rutile SnO2 in P4_2/mnm, no. 136, (100) surface, 4.8 Å thin film by HSE06@PBE → calculated smallest direct gap 3.353 eV [experimental value: bulk SnO2 (P42/mnm): band gap 3.6 eV (300 K, optical)]
tetragonal CaC2, (110) surface, 13.5 Å thin film by HSE06@PBE → calculated smallest direct gap 2.977 eV
GaAlPSb in R3m, (11-20) surface, 6.2 Å film by PBE → calculated smallest direct gap 0.281 eV
orthorhombic HfGeO4 in Cmmm, no. 65, (100) surface, 6.5 Å thin film by GLLB-SC → calculated smallest direct gap 3.823 eV
rhombohedral Sb2Te3 in R-3m, no. 166, sheet, 2-layer by HSE06 → calculated smallest direct gap 0.612 eV
In2SeS in Pm, sheet, 1 layer by r2SCAN+rVV10 → calculated smallest direct gap 2.230 eV
wurtzite AlP in P6_3mc, no. 186, (11-20) surface, 3.9 Å thin film by HSE06@PBE → calculated smallest direct gap 3.213 eV [experimental value: bulk AlP (phase not stated): smallest direct gap 3.62 eV (77 K)]
orthorhombic GaAl2P2As in Imm2, no. 44, (100) surface, 11.7 Å thin film by PBE → calculated smallest direct gap 1.426 eV
ZnTe in F-43m, (110) surface, 10.9 Å film by RPBE+D3(BJ) → calculated smallest direct gap 1.732 eV [experimental value: bulk ZnTe (zinc blende, F-43m): band gap 2.25 eV]
gamma-LiAlO2 by PBE → calculated smallest direct gap 4.785 eV
antifluorite K2PtBr6, (111) surface, 18.3 Å thin film by HSE06@PBE → calculated smallest direct gap 2.296 eV
trigonal ordered Mg0.25Zn0.75O in P3m1, no. 156, (11-20) surface, 8.1 Å thin film by HSE03 → calculated smallest direct gap 3.071 eV [experimental value: Mg0.25Zn0.75O (alloy, wurtzite, P63mc): band gap 3.8 eV (film, 300 K, optical absorption)]
ScIn3Te4, (100) film, slab thickness of about 8 Å by HSE06 → calculated smallest direct gap 1.073 eV
hexagonal Li3As in P6/mmm, no. 191 by HSE06@PBE → calculated smallest direct gap 1.765 eV
trigonal ordered Cd0.5Hg0.5S0.75Se0.25 in P3m1, no. 156 by HSE06 → calculated smallest direct gap 0.853 eV
W2SSe3 in P21/m, sheet, 1 layer by GLLB-SC → calculated smallest direct gap 2.299 eV
tetragonal Pb4SnS4Se in I4mm, no. 107, (100) surface, 6.4 Å thin film by HSEsol → calculated smallest direct gap 1.393 eV
CaTe, (110) film, thickness ≈ 9 Å, Zn substituted for the outermost Ca by HSE06 (remark: doubtful: the step to a band edge, which was taken from another method's bands, may not hold here) → calculated smallest direct gap 0.971 eV
InGaAlP3 in Imm2, (010) surface, 4.0 Å film by HSE06@PBE → calculated smallest direct gap 2.478 eV
orthorhombic GeS in Pnma, sheet, 3 layers by PBE0@PBE → calculated smallest direct gap 2.655 eV [experimental value: bulk GeS (Pnma): smallest direct gap 1.59 eV (single crystal, 295 K, photoreflectance)]
PbSnO2 in Pmm2, sheet, 2 layers by HSE06 → calculated smallest direct gap 2.224 eV
HfO2, (100) film, thickness ≈ 10 Å, S substituted for the outermost O by PBEsol → calculated smallest direct gap 1.479 eV
rhombohedral SbI3, sheet, 1-layer-thick film by PBEsol+D3 → calculated smallest direct gap 2.328 eV [experimental value: bulk SbI3 (R-3): band gap 2.3 eV]
10H-PbI2 in P3m1, no. 156, sheet, 1-layer-thick film by r2SCAN+rVV10 → calculated smallest direct gap 3.284 eV [experimental value: PbI2 (R-3m): band gap 2.8 eV (film, 2 layers, scanning tunnelling spectroscopy)]
SrCdGeTe4, (100) film, about 13 Å thick (on the ordered crystal's own axes) by r2SCAN → calculated smallest direct gap 0.846 eV
BaZnPF in P4/nmm, (100) surface, 8.3 Å film by HSE06@PBE → calculated smallest direct gap 1.953 eV
rock-salt LiF, (001) surface, 22.0 Å thin film by rSCAN → calculated smallest direct gap 7.843 eV [experimental value: bulk LiF (Fm-3m): optical gap 12.61 eV (at an unstated temperature)]
InGaAl2P4 in P3m1, (11-20) surface, 5.9 Å film by HSE06@PBE → calculated smallest direct gap 1.901 eV
TiSnS4, (110) film, ca. 8 Å thick, in the ordered crystal's own setting by HSE06 → calculated smallest direct gap 1.431 eV
rhombohedral GaP in R-3m, no. 166 by HSE06@PBE → calculated smallest direct gap 1.869 eV [experimental value: GaP (F-43m): smallest direct gap 2.74 eV (approximate)]
SnGeO4 in P-421m, (100) surface, 7.0 Å film by LDA → calculated smallest direct gap 1.418 eV
rhombohedral BiSbSTe2 in R3m, no. 160 by r2SCAN+D3(BJ) → calculated smallest direct gap 0.253 eV